| Compound | Symmetry | Case | Method | one-shot GW band gap [eV] | lab value |
|---|---|---|---|---|---|
| triclinic In₃PO₄ | P1 | - | derived from G0W0@r2SCAN | 1.25 | - |
| beta-TeI | C2/m | - | derived from G0W0@r2SCAN | 1.41 | band gap 0.78 eV (β, single crystal, thermal gap from conductivity, electrical conductivity vs temperature) |
| monoclinic InZrCl₄F | C2/m | gap: G0W0, wavelength: 230, thickness: 500 | derived from G0W0@r2SCAN | 4.63 | - |
| TaNbTe2I2 | Cm | gap: G0W0, wavelength: 1064, thickness: 500 | derived from G0W0@r2SCAN | 0.87 | - |
| baddeleyite-type TiO2 | P21/c | gap: G0W0, wavelength: 315, thickness: 500 | derived from G0W0@r2SCAN | 3.81 | TiO2 (phase not stated): band gap 3.0 eV (bulk) |
| α-SnSe | Pnma | - | derived from G0W0@r2SCAN | 0.90 | band gap 0.91 eV (300 K, optical absorption edge) |
| rhombohedral NbTeI | R3m | - | derived from G0W0@r2SCAN | 1.02 | - |